Computed values

Task: estimate the PET-OMAD-S (machine-learned potential) result for cubic GaIrNbLi in F-43m (remark: without LO-TO splitting).
Answer: highest optical phonon frequency at Γ 410 cm^-1

Q: What does r2SCAN+rVV10 give for CaO4 in P2/m?
A: The volume is 12.4 A^3/atom.

Task: estimate the LDA result for orthorhombic Cu7Ni5 in Cmmm.
Answer: magnetic moment per atom 0.07 Bohr magnetons per atom

Task: estimate the r2SCAN+rVV10 result for rhombohedral ordered AsGaS1.5Te1.5 in R3m (+1% equibiaxial strain in (0001), other strain components zero).
Answer: mean NN distance 2.660 Å, shortest S–neighbor distance in the first coordination shell 2.456 Å and maximum distance from S to its first-shell neighbors 2.779 Å

Task: estimate the MACE-MPA-0 (machine-learned potential) result for monoclinic Ta3Ca2O8 in C2/m (remark: without LO-TO splitting).
Answer: highest optical phonon frequency at Γ 644 cm^-1

Task: estimate the GAM result for rhombohedral PbAs2S4 in R-3m (remark: doubtful).
Answer: mean clamped-ion dielectric constant 16.06 and zero-frequency electronic refractive index (directional average) 4.008

Q: What does DD-RSH-CAM give for trigonal CdBaO2 in P3121?
A: The calculated energy gap is 3.96 eV.

Q: What does OFR2 give for orthorhombic AlCd2 in Immm?
A: The density of states within about 0.4 eV of the Fermi energy is 0.355 states/eV per atom.

Q: What does PET-OMat-S (machine-learned potential) give for rhombohedral Ni2Np in R-3m (uniaxially strained by +1.5% along [0001], zero transverse strain)?
A: The E_strain is 5.688 meV/atom and the axial stress under uniaxial loading (tensile positive) is 2.418 GPa.

Q: What does MACE-MPA-0 (machine-learned potential) give for hexagonal Au6TiY2 in P6/mmm?
A: The G_H is 21.57 GPa, the Young's modulus E in the Hill approximation is 60.30 GPa, the elastic stiffness constant C11 is 180.0 GPa, the elastic stiffness constant C12 is 148.9 GPa, the elastic stiffness constant C13 is 53.43 GPa and the elastic stiffness constant C33 is 103.9 GPa.

Q: What does PBEsol give for CuZr in Pm-3m (+3% uniaxial strain along [111]) (remark: without LO-TO splitting)?
A: The highest optical phonon frequency at Γ is 166 cm^-1.

Q: What does HSE06+D3(BJ) give for orthorhombic tellurium in Pnnm?
A: The calculated energy gap is 0.73 eV.
In the lab, Te (P3221) shows a band gap of 0.33 eV.